Simulation summary

PBE run on InAlO3 [C2/m] finished: average electron effective mass = 0.29 mₑ
PBE0@PBE run on wurtzite GaN [P6_3mc], at 6 gigapascals finished: calculated electronic band gap = 3.84 eV [measured: GaN (wurtzite, P63mc) at ambient pressure: band gap 3.4 eV (optical)]
PET-MAD-S 1.6 (machine-learned potential) run on NbTi3Si2Ge2 [Pmm2], under biaxial strain of +1.6% in the (001) plane finished: strain energy per atom = 4.452 meV per atom, avg. in-plane stress (+ = tension) = 2.927 GPa
PBEsol run on AlTaO4 [C2/c], under biaxial strain of +2.25% in the (001) plane finished: cell length a = 6.471 angstrom, unit-cell parameter b = 10.23 angstrom, lattice constant c = 4.718 angstrom, ρ = 7.825 g/cc, average nearest-neighbor distance ⟨dNN⟩ = 1.838 angstrom, shortest Al–neighbor distance in the first coordination shell = 1.806 angstrom [measured: unstrained AlTaO4 (alumotantite, Pbcn): density 7.47 g/cm³]
LDA run on In3V3As8 [Pm] (remark: doubtful: it includes the strain energy of another functional's geometry) finished: formation energy from the elements = 0.08 eV/atom
LDA run on FePtNi [P3m1], under biaxial strain of +3% in the (0001) plane finished: volume per atom = 12.7 Å^3/atom
SCAN run on Na2BiSbO6 [R3], under biaxial strain of +1% in the (0001) plane finished: volume per atom = 13.7 Å^3/atom
RPBE run on ZrTiNbN3 [Imm2], +1.6% biaxial strain in the (001) plane finished: calculated electronic band gap = 0.00 eV